a hybrid's calculation of manganese's light (HSE06 ΔSCF on r2SCAN+U's structure, scaled to measurement) predicts that zinc fluorosilicate (space group #148) has an E_em(Mn²⁺) of 2.323 eV.